Formula; Symmetry; System; Functional; Remark; Maximum atom-resolved spin moment [μB]; measured
MoKPO5Cl; No. 129; point defect Se(P), 1 in 4; r2SCAN+D3(BJ)-ATM; doubtful: the result may have an error that comes from the set-up or the analysis; 0.494; -
NdSBr(010) surface; No. 14; 10.5 Å film; DFT-PBEsol; -; 3.078; -
ordered In0.375Ga0.625P0.75As0.25; No. 160; point defect V(In)^{0} (site 2 of 3), 48-atom cell; r2SCAN+rVV10; -; 0.425; -
MnNaRb2O4(010) surface; No. 11; 5.9 Å film; DFT-PBEsol; -; 1.443; -
NiWO4; P2/c; -; HLE16; not the ground state; 1.520; ordered moment 2.25 μB (single crystal, for Ni, single-crystal neutron diffraction)
SmSF; P4/nmm; (100) surface, 3.9 Å film; DFT-HSE06; -; 4.966; -
Ag2Te3Mo3O16; C2; neutral Te interstitial, 24-atom cell; DFT-r2SCAN; doubtful: differences from other cells or methods may come from unequal k-meshes, smearings or other settings; 1.013; -
monoclinic InVO4; C2/m; Ge substituting for O (site 4 of 5), 1 in 16; mBEEF; doubtful: differences from other cells or methods may come from unequal k-meshes, smearings or other settings; 1.051; -